{"compound": "CrMn2Co", "space_group": "Fm-3m", "system": "+2.4% biaxial strain in the (110) plane, other dimensions held", "method": "DFT (PBEsol)", "remark": "doubtful", "mean NN distance [Å]": 2.457, "minimum first-shell distance around Mn [Å]": 2.456, "longest Mn–X distance (X = first-shell neighbor) [Å]": 2.500}
{"compound": "TlPS3", "space_group": "Immm", "method": "hybrid DFT (HSE06)", "average volume per atom [A^3/atom]": 26.9, "lab value": "volume = 24.65 Å³/atom (diffraction)"}
{"compound": "Fe4ZnGa3", "space_group": "R-3m", "method": "HSE03", "electronic DOS in a window of about ±0.2 eV centered on the Fermi energy [states/eV per atom]": 0.329, "degree of spin polarisation around E_F [%]": -41.82, "largest local magnetic moment (spin contribution) [μB]": 2.946}
{"compound": "RhNiZnGa", "space_group": "F-43m", "system": "+3.6% biaxial strain in the (110) plane", "method": "DFT (PBEsol)", "calculated band gap E_g [eV]": 0.00}
{"compound": "NbCrN", "space_group": "P4/nmm", "system": "-0.8% biaxial strain in the (100) plane", "method": "hybrid DFT (HSE06)", "calculated band gap E_g [eV]": 0.00}
{"compound": "perovskite TlMnF3", "system": "+1% uniaxial strain along [001]", "method": "DFT (PBEsol)", "largest local magnetic moment (spin contribution) [μB]": 4.478, "MAE (positive for easy axis) [meV atom⁻¹]": -0.001, "K_u [MJ/m³]": -0.011, "local orbital moment on the most magnetic species [μB]": -0.001, "E_strain [meV atom⁻¹]": 0.236, "uniaxial stress (tension positive) [GPa]": 0.795, "lab value": "unstrained TlMnF3 (Pm-3m): ordered moment = 4.9 μB (for Mn, neutron powder diffraction)"}
{"compound": "Na3Sc3Ga2N6", "space_group": "P-6", "system": "-0.8% biaxial strain in the (0001) plane", "method": "SevenNet-l3i5 (machine-learned potential)", "average volume per atom [A^3/atom]": 13.6}
{"compound": "Be3ZnTe3S", "space_group": "R3m", "system": "Cm order with 50% unlike pairs", "method": "HSE12", "remark": "doubtful: it includes the strain energy of another functional's geometry", "energy relative to the ordered R3m structure [meV atom⁻¹]": -0.008}
{"compound": "Nb2Co", "space_group": "P-3m1", "system": "-1% biaxial strain in the (0001) plane", "method": "SevenNet-0 (machine-learned potential)", "E_strain [meV atom⁻¹]": 1.788, "average in-plane stress (σ_xx + σ_yy)/2 (tensile > 0) [GPa]": -1.861}
{"compound": "CaRhAs", "space_group": "P213", "system": "at 6 GPa", "method": "DFT (r2SCAN)", "a-axis lattice constant [Å]": 6.241, "density [g/cc]": 5.953, "mean NN distance [Å]": 2.539, "minimum first-shell distance around Ca [Å]": 3.011, "longest Ca–X distance (X = first-shell neighbor) [Å]": 3.828, "volumetric change [%]": -5.803}
{"compound": "ordered NiSi0.5Ge0.5", "space_group": "Fm-3m", "system": "at 8 GPa", "method": "DFT (r2SCAN)", "lowest Γ-point phonon frequency excluding acoustic modes (imaginary reported as negative) [cm^-1]": 147.6}
{"compound": "VIr4Fe3", "space_group": "I4/mmm", "method": "PET-OMat-S (machine-learned potential)", "remark": "not the ground state; doubtful: it relaxed to a cell whose proportions differ from the given one's by over 8%", "average volume per atom [A^3/atom]": 13.2}
{"compound": "Zr2NiS4", "space_group": "Cm", "system": "-1.5% uniaxial strain along [010]", "method": "DFT (r2SCAN)", "average volume per atom [A^3/atom]": 19.2}
{"compound": "Zr2CoSi2", "space_group": "C2/m", "system": "-1.5% uniaxial strain along [001]", "method": "DFT (PBEsol)", "average volume per atom [A^3/atom]": 15.5}
{"compound": "SbI2", "space_group": "C2/m", "method": "HSE06+D3(BJ)", "calculated band gap E_g [eV]": 0.99}
{"compound": "ordered Hg0.5Zn0.5SnSb2", "space_group": "Ama2", "method": "hybrid DFT (HSE06)", "remark": "doubtful: it includes the strain energy of another functional's geometry", "formation energy [eV per atom]": -0.04}
{"compound": "SrCu5Te6", "space_group": "C2/m", "method": "PET-MAD-S 1.6 (machine-learned potential)", "average volume per atom [A^3/atom]": 25.2}
{"compound": "TiHfCN", "space_group": "R3m", "method": "SCAN", "calculated band gap E_g [eV]": 0.00}
{"compound": "Hf2Mo3", "space_group": "R-3m", "method": "MACE-MPA-0 (machine-learned potential)", "formation energy [eV per atom]": -0.09}
{"compound": "tungsten bronze K2LaNb5O15", "system": "-3.6% biaxial strain in the (001) plane, other dimensions held", "method": "AM05", "electron effective mass m* [m_0]": 0.67}
{"compound": "Ti2GaN", "space_group": "R-3m", "method": "hybrid DFT (HSE06)", "electronic DOS in a window of about ±0.2 eV centered on the Fermi energy [states/eV per atom]": 0.294, "avg. Fermi velocity v_F [10⁵ m/s]": 4.350, "shear modulus (VRH average) [GPa]": 115.3, "VRH Young's modulus [GPa]": 283.6, "elastic stiffness c11 [GPa]": 359.9, "elastic stiffness c12 [GPa]": 78.55}
{"compound": "PbHgSSe", "space_group": "P2/m", "method": "DFT (PBEsol)", "average volume per atom [A^3/atom]": 24.3}
{"compound": "HgV2O6", "space_group": "Amm2", "method": "DFT (LDA)", "remark": "doubtful: it includes the strain energy of another functional's geometry", "formation energy [eV per atom]": -2.02}
{"compound": "BeCu3Te4", "space_group": "P-43m", "method": "SevenNet-0 (machine-learned potential)", "lowest Γ-point phonon frequency excluding acoustic modes (imaginary reported as negative) [cm^-1]": 31.14}